{"compound": "CrB-type NbB", "method": "r2SCAN meta-GGA", "cohesive energy [eV per atom]": 7.16}
{"compound": "spinel Co2ZnO4", "method": "r2SCAN meta-GGA", "energy of formation [eV/atom]": -1.50}
{"compound": "NaInTe2", "space_group": "I4/mcm", "system": "on the r2SCAN+rVV10 structure", "method": "r2SCANh", "calculated band gap [eV]": 1.45}
{"compound": "B1 PbSe", "method": "r2SCANh", "isotropic shear modulus [GPa]": 30.4, "isotropic Young's modulus [GPa]": 76.5, "isotropic Poisson's ratio": 0.259, "elastic constant C11 [GPa]": 131, "elastic constant C12 [GPa]": 13.8, "elastic constant C13 [GPa]": 13.8, "measured": "shear modulus 25.4 GPa, Young's modulus 66.9 GPa (clausthalite), Poisson's ratio 0.29 (300 K, ultrasonic pulse-echo), C11 123.7 GPa (300 K), C12 19.7 GPa (rock salt, 77.4 K)"}
{"compound": "CsCl-type TlBr", "method": "BEEF-vdW", "volume [Å³/atom]": 34.8, "measured": "volume 31.52 Å³/atom (diffraction)"}
{"compound": "rocksalt AgBr", "space_group": "Fm-3m", "method": "DFT (PBEsol)", "calculated least direct gap [eV]": 2.57, "measured": "AgBr (phase not stated): smallest direct gap 4.44 eV (4.2 K, exciton peak plus binding energy, optical absorption)"}
{"compound": "W2Na2O7", "space_group": "Cmce", "method": "PBE0", "lattice constant a [Å]": 7.212, "lattice constant b [Å]": 11.987, "lattice constant c [Å]": 14.897, "measured": "a = 7.216, b = 11.899, c = 14.716 Å (diffraction, on the paper's own axes)"}
{"compound": "berthierite (FeSb2S4)", "method": "LAK", "remark": "in its own antiferromagnetic order", "net moment [μB/atom]": 0.00}